formula	symmetry	system	method	remark	result	measured
Cd3Hg2Te5	Imm2	-	Stillinger-Weber (force field)	-	polycrystalline shear modulus in the Voigt-Reuss-Hill approximation 17.57 GPa; Hill Young's modulus E_H 46.32 GPa; Poisson's ratio (Hill) 0.318; longitudinal wave speed c_L in a polycrystal 3.125 km/s; polycrystalline transverse sound velocity 1.613 km/s; Debye temperature Θ_D from the average sound velocity 166.2 K	-
α-germanium(II) telluride	-	-	GGA-PBEsol	-	theoretical bandgap 0.39 eV	optical gap = 0.8 eV (crystalline, approximate absorption edge, probably Burstein-shifted above the true gap)
rhombohedral Pt2Cu3Al2	R3m	-	EAM (force field)	doubtful: it relaxed to a cell whose proportions differ from the given one's by over 8%	polycrystalline shear modulus in the Voigt-Reuss-Hill approximation 39.88 GPa; Hill Young's modulus E_H 108.6 GPa; stiffness matrix element C11 209.1 GPa; stiffness matrix element C12 113.4 GPa; stiffness matrix element C13 84.90 GPa; stiffness matrix element C33 200.2 GPa	-
Tl2O	R-3m	+0.75% uniaxial strain along [11-20]	rev-vdW-DF2	doubtful	average electron effective mass 0.16 m_0	-
hexagonal N (elemental nitrogen)	P6_3/mmc	-	MN15-L	doubtful	reciprocal of the direction-averaged inverse hole effective mass 3.380 m_0	-
monoclinic Hf2WAl2Ga	C2/m	+6.75% [001]/[010] shear strain	PBEsol+SOC	-	theoretical bandgap 0.00 eV	-
tetragonal OsAl2B2	P4/mbm	at the lattice parameters of FeAl2B2	SevenNet-0 (machine-learned potential)	-	polycrystalline shear modulus in the Voigt-Reuss-Hill approximation 102.8 GPa; Hill Young's modulus E_H 277.4 GPa; stiffness matrix element C11 549.1 GPa; stiffness matrix element C12 288.1 GPa; stiffness matrix element C13 230.2 GPa; stiffness matrix element C33 316.7 GPa	-
trigonal Pb5CdSe3Te3	P3m1	(11-20) in-plane biaxial strain of -3%	r²SCAN	-	reciprocal of the direction-averaged inverse hole effective mass 0.219 m_0; energy difference ΔE with respect to the unstrained lattice 13.78 meV atom⁻¹; direction-averaged in-plane stress σ_ip (positive for tension) -2.516 GPa	-
tetragonal TaMnRh6	P4/mmm	-	PBEsol+DMFT	-	maximum long-time d-shell magnetic moment in the paramagnetic phase 3.654 Bohr magnetons; instantaneous d-shell moment (maximum over sites) 3.818 Bohr magnetons	-
tetragonal NiAuSn4	P4/mmm	-	r²SCAN	-	R at 589 nm 68.88 %; index of refraction at 589 nm 2.410; k at 589 nm 4.399; index of refraction at 193 nm 0.878; k at 193 nm 2.157	-
orthorhombic K2PdTe2	Cmc2_1	-	LDA	-	average electron effective mass 0.47 m_0	-
orthorhombic ZnGeO3 (zinc metagermanate)	Amm2	-	G0W0+BSE	-	n_BSE(589 nm) 1.740	-
LiVTe2	P63/mmc	-	optB88-vdW	-	formation enthalpy -0.54 eV/atom	-
tetragonal CoIn3	P4_2/mnm	+0.75% uniaxial deformation along [110]	GGA-PBEsol	-	cell volume per atom 20.1 Å3/atom	unstrained CoIn3 (P42/mnm): volume = 20.68 Å³/atom (diffraction)
rhombohedral Pb3SnHgS5	R3m	-	HSE06	-	cell volume per atom 24.9 Å3/atom	-
monoclinic MgPdGa	P2_1/c	-	HSE06	-	formation enthalpy -0.61 eV/atom	-
monoclinic ordered CaS0.8Se0.2	C2/m	-	r²SCAN	doubtful	average electron effective mass 0.42 m_0	-
orthorhombic CrBrI2	Amm2	-	N12-SX	not the ground state	theoretical bandgap 1.98 eV	-
MgCu2-type erbium dialuminide	-	(001) in-plane biaxial strain of +1.6%	GGA-PBEsol	-	theoretical density 6.082 g cm⁻³; average nearest-neighbor distance ⟨d_NN⟩ 2.918 Å; min. Er–1NN distance 3.223 Å; longest Er–X distance (X = first-shell neighbor) 3.398 Å; ε_zz (z normal to the (001) plane) -0.563 %	unstrained ErAl2 (Fd-3m): density = 6.203 g/cm³ (X-ray density)
tetragonal LaAg2Si2	I4/mmm	-	LAK	doubtful: it includes the strain energy of another functional's geometry	formation enthalpy -0.35 eV/atom	-
trigonal Ba3RuFe2S9	P-3m1	-	GGA-PBEsol	-	formation enthalpy -0.94 eV/atom	-
monoclinic V3Te2Se4	Cm	+2% [010] uniaxial strain, lateral dimensions fixed	r²SCAN+D3(BJ)	-	average nearest-neighbor distance ⟨d_NN⟩ 2.478 Å; min. Te–1NN distance 2.549 Å; longest Te–X distance (X = first-shell neighbor) 2.761 Å	-
monoclinic LaRuPbSi	P2_1/m	+1% uniaxial deformation along [010]	r²SCAN	-	D(E) averaged from about 0.2 eV below to about 0.2 eV above E_F 0.378 states/eV per atom; energy difference ΔE with respect to the unstrained lattice 0.813 meV atom⁻¹; uniaxial tensile stress (negative in compression) 1.216 GPa	-
cubic USi3 (uranium trisilicide)	Pm-3m	(001) in-plane biaxial strain of +0.5%	PET-OMat-S (machine-learned potential)	-	lowest zone-center optical phonon frequency (negative if imaginary) 149.7 cm⁻¹	-